Calculated properties

[rigid-ion Morse (force field)] Li₈TiGeO₈ [Amm2, no. 38]: bulk modulus B0 = 107 GPa
[PBE] InSc₄N₅ [R-3m, no. 166]: bulk modulus B0 = 191 GPa
[PBE] Ca₄SbBiO [I4mm, no. 107]: bulk modulus B0 = 43 GPa
[SevenNet-l3i5 (machine-learned potential)] Ga₅AlN₆ [Cm, no. 8]: bulk modulus B0 = 176 GPa
[PBEsol] bcc Zr: bulk modulus B0 = 97 GPa [measured: Zr (hexagonal, P63/mmc): bulk modulus = 91 GPa]
[PBEsol] alpha-GeTe [R3m, no. 160]: bulk modulus B0 = 45 GPa [measured: bulk modulus = 38.7 GPa (rhombohedral, ceramic, 300 K, derived from ultrasonic sound velocities)]
[PET-OMat-S (machine-learned potential)] NdCoB₂ [Pmn2₁, no. 31]: bulk modulus B0 = 122 GPa
[PET-OMat-S (machine-learned potential)] Zr₂Ta₃N₅ [I4/mmm, no. 139]: bulk modulus B0 = 269 GPa
[GFN1-xTB (tight binding)] α-Ga₂O₃: bulk modulus B0 = 138 GPa [measured: bulk modulus = 220 GPa (powder, synchrotron X-ray diffraction in a diamond-anvil cell)]
[MACE-MPA-0 (machine-learned potential)] In₂Al₂P₃Sb [Pm, no. 6]: bulk modulus B0 = 68 GPa
[rigid-ion Morse (force field)] MgZnSi₂O₆ [Cm, no. 8]: bulk modulus B0 = 144 GPa
[MACE-MPA-0 (machine-learned potential)] Cd₅Zn₅S₂Te₈ [Cm, no. 8]: bulk modulus B0 = 41 GPa
[MACE-MPA-0 (machine-learned potential)] SnTiO3 [Imma]: bulk modulus B0 = 159 GPa [measured: SnTiO3 (R-3): bulk modulus = 23 GPa (synchrotron powder diffraction in a diamond anvil cell to 19 GPa)]
[SevenNet-0 (machine-learned potential)] B2 FeAl: bulk modulus B0 = 190 GPa [measured: bulk modulus = 150 GPa (B2)]
[PBEsol] layered LiRhO2 [R-3m]: bulk modulus B0 = 130 GPa
[Stillinger-Weber (force field)] Hg6S3Te2Se [P31m]: bulk modulus B0 = 54 GPa